Calculated properties

Compound & Symmetry & Case & Theory & Least direct gap by G0W0 from HSE06 [eV] & Excess of the least direct gap over the band gap by G0W0 from HSE06 [eV] & measured \\
\hline
Ba1 Mo2 O9 Se1 & P2$_{1}$, no. 4 & - & G0W0 from HSE06 & 5.85 & 0.02 & - \\
Mg2Ga2Te5 & P-3m1 & start: HSE06 & G0W0 from HSE06 & 1.10 & 0.00 & - \\
β-BaMo$_{2}$TeO$_{9}$ & - & - & G0W0 from HSE06 & 5.17 & 0.05 & - \\
Cu1 In1 S1 Se1 & I2$_{1}$2$_{1}$2$_{1}$, no. 24 & start: HSE06 & G0W0 from HSE06 & 0.95 & 0.00 & Cu1 In1 S1 Se1 (alloy, I-42d): band gap 1.2 eV \\